First-principles data

At the DFT-PBE level, rutile TiO2 (at p = 4.5 GPa) (remark: without LO-TO splitting) shows an ω_max(Γ) of 794 cm⁻¹. Experiment gives TiO2 (P42/mnm) at ambient pressure a highest zone-centre phonon of 828 cm⁻¹ (300 K, polarised Raman).
At the DFT-PBE level, orthorhombic ZnCd2MgS4 in No. 47 shows a lattice parameter a of 3.788 Å, a cell length b of 5.356 Å, a c of 7.569 Å, a mass density of 4.788 g/cm3, a mean nearest-neighbour (NN) spacing of 2.660 Å and a shortest S–X distance (X in the first shell) of 2.641 Å.
At the r2SCAN+D3(BJ) level, rhombohedral Sn2MgCdO6 in No. 146 (under biaxial strain of +1.2% in the (11-20) plane) shows a calculated smallest direct gap of 2.189 eV.
According to DFT-PBEsol, rhombohedral Sn3SiO8 in No. 148 (under biaxial strain of +1% in the (0001) plane) has an atomic volume of 10.3 Å³/atom.
At the DFT-r2SCAN level, cubic perovskite CdRbF3 shows a lowest Γ-point phonon frequency excluding acoustic modes (imaginary reported as negative) of 68.67 cm⁻¹, a relative permittivity εr (electronic contribution, averaged over directions) of 2.302, a directionally averaged long-wavelength refractive index of 1.517 and a birefringence (ne − no) of 0.000.
According to DFT-PBEsol, B1 YSb (using the YBi cell parameters) has a νH of 0.236, an isotropic aggregate VP of 4.069 km s⁻¹, a transverse wave speed cT in a polycrystalline solid of 2.392 km s⁻¹ and a ΘD (elastic) of 253.1 K.
According to DFT-r2SCAN, monoclinic FeCo in No. 12 has a magnetic moment per atom of 2.34 μ_B/atom. In experiments on FeCo (Pm-3m), the saturation moment per atom is 2.4 μB (nearly complete atomic order).
At the DFT-PBE level, hexagonal LiCl in No. 186 (+1.6% axial strain in the [0001] direction) shows a static dielectric constant ε0 of 4.8. Experimentally, unstrained LiCl (Fm-3m) has a static permittivity of 11.05 (298 K, at 2 MHz).
At the DFT-PBEsol level, Rb2PtH4 in I4/mmm (on the lattice of K2PtH4) shows a bulk modulus K of 28 GPa.
According to DFT-r2SCAN, orthorhombic PbAg2GeTe4 in No. 40 (under biaxial strain of -0.8% in the (001) plane) has a longest Pb bond length in the first coordination shell of 3.985 Å and a lattice strain Δd/d0 of the (001) planes of 0.847 %.
At the DFT-PBE level, monoclinic GaIn3NAs3 in No. 6 (remark: doubtful) shows a ΘD (elastic) of 268.1 K.
According to DFT-PBEsol, rhombohedral Ti3Zr2N5 in No. 166 has a mean density of states in a window of roughly ±0.2 eV centred on EF of 0.391 states/eV per atom.
At the DFT-PBE level, WMoSi4 in P4/mmm (-1% uniaxial strain along [110]) shows a calculated bandgap energy of 0.00 eV.
According to DFT-PBE, tetragonal Cd3SiO5 in No. 129 has a lattice parameter a of 6.924 Å, a c of 5.075 Å, a mass density of 6.079 g/cm3 and a mean nearest-neighbour (NN) spacing of 1.921 Å. Experimentally, it has a = 6.835, c = 4.954 Å (X-ray diffraction).
At the SevenNet-0 (machine-learned potential) level, tetragonal NiCo5Ta2Ti2 in No. 123 shows a formation energy from the elements of -0.26 eV per atom.
According to DFT-PBE, tetragonal Zr3HfO8 in No. 121 has a formation energy from the elements of -3.39 eV per atom.
According to DFT-r2SCAN, Cd2SeTe in P3m1 (at 2 GPa) has a calculated bandgap energy of 0.73 eV.
At the HSE06@PBE level, rhombohedral ZnCdSeTe in No. 160 (under biaxial strain of +1.6% in the (0001) plane) shows a calculated smallest direct gap of 1.348 eV.
According to MACE-MPA-0 (machine-learned potential), PdNiGe2 in Pmn21 (-0.5% uniaxial strain along [001]) has an E_strain of 0.095 meV per atom and an axial stress under uniaxial loading (tensile positive) of -0.421 GPa.
At the rev-vdW-DF2 level, orthorhombic TaInPb2O6 in No. 25 shows a me* of 0.39 m_0.
At the DFT-r2SCAN level, BeCd4Se2Te3 in Cm (-2% uniaxial strain along [001]) shows an atomic volume of 29.7 Å³/atom.
According to DFT-r2SCAN, tetragonal ZnHgMg2S4 in No. 99 (remark: doubtful: it relaxed to a cell whose proportions differ from the given one's by over 8%; without LO-TO splitting) has an ω_max(Γ) of 327 cm⁻¹.
According to DFT-PBE, orthorhombic Zn2CdMgSe4 in No. 38 has a calculated smallest direct gap of 1.508 eV.
According to DFT (LDA), orthorhombic SnO in No. 31 (-3% (010) biaxial strain, out-of-plane dimension fixed) (remark: without LO-TO splitting) has an ω_max(Γ) of 477 cm⁻¹.